Simulation summary

1. cubic double perovskite TaBiBa2O6: DFT (r2SCAN) (remark: doubtful: it includes the strain energy of another functional's geometry) enthalpy of formation -2.79 eV/atom
2. Ba3GeO (space group Pm-3m): DFT (LDA) enthalpy of formation -1.46 eV/atom
3. MgGeO3 (space group P21/m): r²SCAN+D3(BJ) orientationally averaged effective hole mass (harmonic average) 3.563 m_e
4. Zn5MgSe6 (space group P3m1): MACE-MPA-0 (machine-learned potential) (remark: without LO-TO splitting) top zone-centre optical mode 302 cm^-1
5. SnPbAg2O4 (space group P-6m2), at 3 GPa: DFT (r2SCAN) (remark: doubtful) d_min(Sn–first shell) 1.941 Å, maximum distance from Sn to its first-shell neighbors 1.941 Å
6. Al3Ti4 (space group P6/mmm): SevenNet-0 (machine-learned potential) enthalpy of formation -0.35 eV/atom
7. V3In (space group P4/mmm), on the lattice of Nb3In: DFT (PBEsol) bulk modulus B 39 GPa
8. CuSi (space group Immm): DFT (LDA) mean atomic volume 13.4 A^3/atom
9. Mg2Si (space group Fm-3m), +2.4% uniaxial strain along [111], other dimensions held: optB88-vdW (remark: without LO-TO splitting) top zone-centre optical mode 271 cm^-1 [measured: unstrained Mg2Si (Fm-3m): highest zone-centre phonon = 266.9 cm⁻¹ (300 K, infrared-active TO mode)]
10. Pd5MnAs (space group P4/mmm), (001) in-plane biaxial strain of -1%: DFT (PBEsol) (remark: not the ground state) mean atomic volume 15.0 A^3/atom
11. Au3Ta (space group Pmmn): hybrid DFT (HSE06) Debye temperature (elastic) 246.6 K
12. ZnCd6MgS8 (space group P-42m), at 2 GPa: GLLB-SC electron effective mass m* 0.20 m_e
13. AuCd-type PtNb: DFT (r2SCAN) a 4.625 Å, cell parameter along the b axis 2.789 Å, c lattice constant 5.030 Å, mass per unit volume 14.74 g/cc, average distance from each atom to its closest neighbor 2.789 Å, d_min(Pt–first shell) 2.789 Å
14. RuNiSrGe2 (space group I-4m2), (100) in-plane biaxial strain of -0.8%: DFT (r2SCAN) c lattice constant 11.09 Å, mass per unit volume 7.086 g/cc, average distance from each atom to its closest neighbor 2.564 Å, d_min(Sr–first shell) 3.248 Å, maximum distance from Sr to its first-shell neighbors 3.456 Å, perpendicular strain ε_⊥ along the (100) normal 0.517 %
15. Ga2Al2NP3 (space group P3m1), +1.5% uniaxial strain along [0001]: DFT (r2SCAN) calculated minimum direct energy gap 0.457 eV
16. Sn4H8N2S2 (space group C2/c): r²SCAN+rVV10 bulk modulus B 10 GPa